| compound | symmetry | system | theory | remark | result | measured |
|---|---|---|---|---|---|---|
| defect chalcopyrite HgGa$_{2}$S$_{4}$ | I$\bar{4}$, no. 82 | on the r2SCAN structure | r2SCAN with independent particles and HSE06's gap, where absorption reaches 1 per μm | - | calculated optical band gap 2.69 eV | band gap 2.84 eV |
| Cs$_{2}$CuCl$_{4}$ | Pnma, no. 62 | - | BLYP | - | calculated E$_{g}$ 0.62 eV | - |
| Ti$_{2}$Ag | I4/mmm, no. 139 | - | r2SCAN0 | - | a 2.938 Å; unit-cell parameter c 11.766 Å | a = 2.96, c = 11.85 Å (MoSi2 type (C11b), converted to the accepted unit cell) |
| ZrW$_{2}$O$_{8}$ | P2$_{1}$3, no. 198 | - | revPBE+D3 | D3 may have made this false | a 9.255 Å | a = 9.154 Å (cubic) |
| tetragonal CeRu2Si2 (cerium ruthenium silicide) | I4/mmm | - | DFT (LDA) | - | a 4.129 Å; unit-cell parameter c 9.533 Å | a = 4.19, c = 9.78 Å |
| coloradoite (HgTe) | - | - | PET-MAD, harmonic, on a structure that the potential relaxed and DFT didn't | without LO-TO splitting | highest Γ-point phonon frequency 98 cm-1 | HgTe (zinc blende, F-43m): highest zone-centre phonon 116 cm⁻¹ (film, 1.5 K, resonant Raman scattering) |
| brannerite-type MgV2O6 | C2/m | - | r2SCAN0 | - | a 9.242 Å; length of lattice vector b 3.436 Å; unit-cell parameter c 6.762 Å; unit cell parameter beta 109.73 deg | a = 9.279, b = 3.502, c = 6.731 Å (powder, X-ray diffraction, on the paper's own axes) |
| Ba$_{2}$V$_{2}$Te$_{2}$O$_{11}$ | P2$_{1}$/m, no. 11 | - | HSE06+D3 | - | a 7.418 Å; length of lattice vector b 7.604 Å; unit-cell parameter c 9.500 Å; unit cell parameter beta 93.88 deg | - |
| O3-LiVO$_{2}$ | - | - | BEEF-vdW | in its own antiferromagnetic order | net magnetic moment μ 0.00 μB/atom | - |
| SrSn$_{2}$Se$_{4}$ | Fdd2, no. 43 | - | DFT (r2SCAN) | it relaxed far from the starting structure | crystal cohesive energy 3.59 eV atom⁻¹ | - |
| orthorhombic Cu$_{2}$CdGeS$_{4}$ | - | - | AM05 | - | a 7.651 Å; length of lattice vector b 6.511 Å; unit-cell parameter c 6.254 Å | a = 7.705 Å (powder X-ray diffraction, on the paper's own axes) |
| CuFeS2 | I-42d | - | rev-vdW-DF2 | without LO-TO splitting | highest Γ-point phonon frequency 370 cm-1 | - |
| hP12-WB$_{2}$ | - | - | revTPSS | - | a 2.997 Å; unit-cell parameter c 13.953 Å | a = 2.983, c = 13.879 Å (hexagonal) |
| rock-salt BaS | Fm-3m | - | optB86b-vdW | - | C$_{33}$ 106 GPa; C$_{44}$ 17.6 GPa; C$_{66}$ 17.6 GPa | - |
| hexagonal LuMnO$_{3}$ | P6$_{3}$cm, no. 185 | - | r2SCAN+D3 | - | C$_{33}$ 369 GPa; C$_{44}$ 105 GPa; C$_{66}$ 57.6 GPa | - |
| spinel ZnCr2S4 | Fd-3m | - | DFT-PBEsol | - | site-resolved spin magnetic moment of Cr 2.52 μ_B | - |
| HfRh | Pm$\bar{3}$m, no. 221 | - | revPBE | - | volume per atom 17.8 Å^3/atom | volume 16.80 Å³/atom (diffraction) |
| β-NaFeO2-type LiGaS$_{2}$ | - | - | vdW-DF2 | - | volume per atom 21.4 Å^3/atom | volume 20.01 Å³/atom (diffraction) |
| β-K$_{3}$AlF$_{6}$ | I4/m, no. 87 | - | DFT (r2SCAN) | - | volume per atom 15.2 Å^3/atom | - |
| MoSi2-type Hf$_{2}$Cu | I4/mmm, no. 139 | - | SCAN | - | volume per atom 18.0 Å^3/atom | volume 18.64 Å³/atom (diffraction) |
| BaSn$_{5}$ | P6/mmm, no. 191 | - | vdW-DF2 | - | a 5.691 Å; unit-cell parameter c 7.454 Å | a = 5.368, c = 7.097 Å (hexagonal, AlB2-derived variant, 300 K, powder x-ray diffraction with Si internal standard) |
| orpiment (As2S3) | P21/c | - | RPBE | - | volume per atom 39.2 Å^3/atom | volume 23.38 Å³/atom (diffraction) |
| A15 Mo$_{3}$Si | - | - | SCAN | - | C$_{33}$ 492 GPa; C$_{44}$ 114 GPa; C$_{66}$ 114 GPa | C44 130 GPa (single crystal, nanoindentation) |
| Sr$_{2}$Si$_{5}$N$_{8}$ | Pmn2$_{1}$, no. 31 | - | vdW-DF3-opt2 | - | a 5.720 Å; length of lattice vector b 6.835 Å; unit-cell parameter c 9.361 Å | - |
| TbVO$_{4}$ | I4$_{1}$/amd, no. 141 | - | HSEsol | - | aggregate shear modulus 54.9 GPa; tensile modulus (isotropic) 147 GPa; isotropic Poisson's ratio 0.336; C$_{11}$ 270 GPa; C$_{12}$ 50.5 GPa; C$_{13}$ 93.1 GPa | C11 240 GPa, C12 55 GPa |
| α-MgH$_{2}$ | P4$_{2}$/mnm, no. 136 | on the r2SCAN structure | G₀W₀@r2SCAN | - | calculated E$_{g}$ 6.36 eV | - |
| tetragonal TlS | I4/mcm | - | vdW-DF-cx | - | calculated smallest valence-to-conduction band separation at the same k-point 0.78 eV | TlS (α-NaFeO2 type, R-3m): optical gap 1.0 eV (normal conditions, approximate, optical absorption) |
| Sc$_{5}$Ga$_{3}$ | P6$_{3}$/mcm, no. 193 | - | BLYP | - | a 8.169 Å; unit-cell parameter c 6.112 Å | a = 8.067, c = 6.036 Å (Si3Mn5 type) |
| YbIn$_{3}$ | Pm$\bar{3}$m, no. 221 | - | DFT (r2SCAN) | - | heat of formation -0.48 eV atom⁻¹ | - |
| Eu$_{2}$W$_{3}$O$_{12}$ | C2/c, no. 15 | - | HSE06+D3 | D3 may have made this false | volume per atom 13.6 Å^3/atom | volume 13.89 Å³/atom (diffraction) |
| Sr$_{2}$ZnSn$_{2}$OS$_{6}$ | P$\bar{4}$2$_{1}$m, no. 113 | - | LAK | - | heat of formation -1.43 eV atom⁻¹ | - |
| orthorhombic IrSi | - | - | DFT-PBEsol | - | volume per atom 14.0 Å^3/atom | volume 13.99 Å³/atom (diffraction) |